Formula & Symmetry & Case & measured & Method & Remark & Result \\
\hline
In3P2O8 & I-43d & Si substituting for P, 1 in 8 & - & HSE06 hybrid DFT & - & calculated largest gap near E$_F$ 3.725 eV; calculated energy separation between the highest filled and lowest empty states 0.000 eV; net μ$_{spin}$ per cell 1 μB; largest local magnetic moment (spin contribution) 0.074 μB \\
Rb$_2$NaLiTe$_2$ & P$\bar{4}$m2 & - & - & DD-RSH-CAM & - & calculated largest gap near E$_F$ 3.544 eV; calculated energy separation between the highest filled and lowest empty states 3.544 eV \\
InAl$_3$P$_2$Sb$_2$ & Cmm2 & neutral Sb-on-In antisite ($\mathrm{Sb_{In}}$), 32-atom host supercell & - & HSE06 hybrid DFT & - & calculated largest gap near E$_F$ 0.594 eV; calculated energy separation between the highest filled and lowest empty states 0.594 eV \\
sodium hexafluorostannate (Na$_2$SnF$_6$) & P$\bar{3}$1m & neutral Sn-on-Na antisite ($\mathrm{Sn_{Na}}$), 27-atom host supercell & - & r2SCAN meta-GGA & - & calculated largest gap near E$_F$ 3.675 eV; calculated energy separation between the highest filled and lowest empty states 0.000 eV \\
potassium chromium disulfide (KCrS$_2$) & R3m & neutral O interstitial ($\mathrm{O_{i}}$), 28-atom host supercell & - & B3PW91 & - & calculated largest gap near E$_F$ 2.768 eV; calculated energy separation between the highest filled and lowest empty states 2.768 eV; net μ$_{spin}$ per cell 21 μB; largest local magnetic moment (spin contribution) 3.078 μB \\
Sc$_3$InAl$_4$N$_8$ & Pm & - & - & r²SCAN+D3(BJ)-ATM & - & calculated largest gap near E$_F$ 3.247 eV; calculated energy separation between the highest filled and lowest empty states 3.247 eV \\
LiNbO3-type zinc metatitanate & R3c & - & ZnTiO3 (R-3): band gap 3.1 eV & HISS & - & calculated largest gap near E$_F$ 5.389 eV; calculated energy separation between the highest filled and lowest empty states 5.389 eV \\
Cu$_2$TeBr$_6$ & R$\bar{3}$ & neutral vacant Br site ($\mathrm{Va_{Br}}$), 36-atom host supercell & - & HSE06+D3(BJ) & - & calculated largest gap near E$_F$ 1.255 eV; calculated energy separation between the highest filled and lowest empty states 1.255 eV; net μ$_{spin}$ per cell 1 μB; largest local magnetic moment (spin contribution) 0.371 μB \\
Zn$_7$S$_3$Te$_4$ & Imm2 & - & - & r2SCAN meta-GGA & - & calculated largest gap near E$_F$ 1.128 eV; calculated energy separation between the highest filled and lowest empty states 1.128 eV \\
alpha-cristobalite silica & P4$_1$2$_1$2 & substitutional Au on the Si site ($\mathrm{Au_{Si}}$), Au doping level: 6.25% & undoped SiO2 (phase not stated): band gap 9.0 eV (300 K) & r2SCAN meta-GGA & - & calculated largest gap near E$_F$ 2.978 eV; calculated energy separation between the highest filled and lowest empty states 0.463 eV \\
LiInSi2O6 & C2/c & Sn substituting for In, 1 in 4 & - & HSE06 hybrid DFT & - & calculated largest gap near E$_F$ 3.472 eV; calculated energy separation between the highest filled and lowest empty states 1.060 eV; net μ$_{spin}$ per cell 1 μB; largest local magnetic moment (spin contribution) 0.430 μB \\
Zn2SSe & Pmc21 & neutral Se vacancy (site 2 of 2), 32-atom cell & - & r²SCAN0 & - & calculated largest gap near E$_F$ 3.298 eV; calculated energy separation between the highest filled and lowest empty states 3.298 eV \\
orthorhombic zinc silicon nitride & Pna2$_1$ & substitutional Sn on the Zn site ($\mathrm{Sn_{Zn}}$), sublattice concentration 1/8 & - & r²SCAN+rVV10 & - & calculated largest gap near E$_F$ 1.972 eV; calculated energy separation between the highest filled and lowest empty states 1.538 eV \\
Sc$_2$CoSnO$_6$ & R3 & substitutional S on the O site ($\mathrm{S_{O}}$) (site 1 of 2), sublattice concentration 1/24 & - & r²SCAN+rVV10 & - & calculated largest gap near E$_F$ 1.728 eV; calculated energy separation between the highest filled and lowest empty states 1.728 eV \\
Cu$_2$CdSiSe$_2$Te$_2$ & Fmm2 & substitutional Ag on the Cu site ($\mathrm{Ag_{Cu}}$), Ag doping level: 10% & - & r2SCAN meta-GGA & - & calculated largest gap near E$_F$ 0.557 eV; calculated energy separation between the highest filled and lowest empty states 0.557 eV \\
Cd$_2$Zn$_4$S$_3$Se$_3$ & P3m1 & - & - & DFT (PBEsol) & - & calculated largest gap near E$_F$ 0.651 eV; calculated energy separation between the highest filled and lowest empty states 0.651 eV \\
ramsdellite TiO2 & Pnma & - & TiO2 (anatase, I41/amd): band gap 3.2 eV (bulk) & M06-2X & - & calculated largest gap near E$_F$ 7.523 eV; calculated energy separation between the highest filled and lowest empty states 7.523 eV \\
MoSTe & Pnma & substitutional P on the Te site ($\mathrm{P_{Te}}$), sublattice concentration 1/8 & - & HSE06+D3(BJ) & - & calculated largest gap near E$_F$ 0.422 eV; calculated energy separation between the highest filled and lowest empty states 0.000 eV \\
FeSeO$_3$F & P2$_1$/c & - & - & HSE06 hybrid DFT & not the ground state & calculated largest gap near E$_F$ 3.495 eV; calculated energy separation between the highest filled and lowest empty states 3.495 eV; largest local magnetic moment (spin contribution) 4.186 μB \\
Cd$_6$S$_5$Se & P31m & neutral vacant Cd site ($\mathrm{Va_{Cd}}$) (site 2 of 3), 36-atom host supercell & - & DFT (PBEsol) & - & calculated largest gap near E$_F$ 1.099 eV; calculated energy separation between the highest filled and lowest empty states 0.000 eV \\
RbLaSe$_2$ & R$\bar{3}$m & substitutional Br on the Se site ($\mathrm{Br_{Se}}$), Br doping level: 6.25% & - & HSE06 hybrid DFT & - & calculated largest gap near E$_F$ 2.792 eV; calculated energy separation between the highest filled and lowest empty states 0.000 eV \\
Cd2HgS3 & P1 & - & - & DFT-LDA & - & calculated largest gap near E$_F$ 0.246 eV; calculated energy separation between the highest filled and lowest empty states 0.246 eV \\
trirutile nickel tantalate & - & substitutional C on the Ni site ($\mathrm{C_{Ni}}$), sublattice concentration 1/4 & - & HSE06 hybrid DFT & - & calculated largest gap near E$_F$ 4.372 eV; calculated energy separation between the highest filled and lowest empty states 4.372 eV; net μ$_{spin}$ per cell 6 μB; largest local magnetic moment (spin contribution) 1.775 μB \\
Ga$_3$NAs$_2$ & Pmm2 & neutral As-on-Ga antisite ($\mathrm{As_{Ga}}$) (site 1 of 4), 24-atom host supercell & - & HSE06 hybrid DFT & - & calculated largest gap near E$_F$ 0.273 eV; calculated energy separation between the highest filled and lowest empty states 0.273 eV \\
PtSi3As2 & P1 & Pd substituting for Pt (site 2 of 2), 1 in 6 & - & DD-r²SCANH & - & calculated largest gap near E$_F$ 0.589 eV; calculated energy separation between the highest filled and lowest empty states 0.589 eV \\
Na2Pd3O4 & Immm & - & - & GW (G0W0@r²SCAN) & - & calculated largest gap near E$_F$ 1.615 eV; calculated energy separation between the highest filled and lowest empty states 1.615 eV \\
HgZnSeTe & P1 & Al substituting for Zn (next to 2 Se and 2 Te), 1 in 8 & - & HSE06 hybrid DFT & - & calculated largest gap near E$_F$ 0.770 eV; calculated energy separation between the highest filled and lowest empty states 0.000 eV \\
Cs$_3$PS$_3$ & R3m & neutral P-on-S antisite ($\mathrm{P_{S}}$), 28-atom host supercell & - & HSE06 hybrid DFT & - & calculated largest gap near E$_F$ 1.468 eV; calculated energy separation between the highest filled and lowest empty states 1.468 eV; net μ$_{spin}$ per cell 1 μB; largest local magnetic moment (spin contribution) 0.182 μB \\
Sr$_2$AsCl & R$\bar{3}$m & - & - & r²SCANh & - & calculated largest gap near E$_F$ 2.178 eV; calculated energy separation between the highest filled and lowest empty states 2.178 eV \\
KRhTe$_2$ & R$\bar{3}$m & substitutional Pb on the Rh site ($\mathrm{Pb_{Rh}}$), sublattice concentration 1/7 & - & HSE06 hybrid DFT & - & calculated largest gap near E$_F$ 0.781 eV; calculated energy separation between the highest filled and lowest empty states 0.000 eV \\
tetragonal CaSnN2 & I-42d & C incorporated on the N sublattice (C_{N}), substituted fraction x = 1/16 & undoped CaSnN2 (R-3m): band gap 2.3 eV (UV-vis diffuse reflectance) & SCAN+rVV10 & - & calculated largest gap near E$_F$ 0.929 eV; calculated energy separation between the highest filled and lowest empty states 0.929 eV \\
Hg$_3$ZnS$_4$ & P$\bar{4}$3m & neutral interstitial S ($\mathrm{S_{i}}$), 32-atom host supercell & - & HISS & - & calculated largest gap near E$_F$ 1.292 eV; calculated energy separation between the highest filled and lowest empty states 1.292 eV \\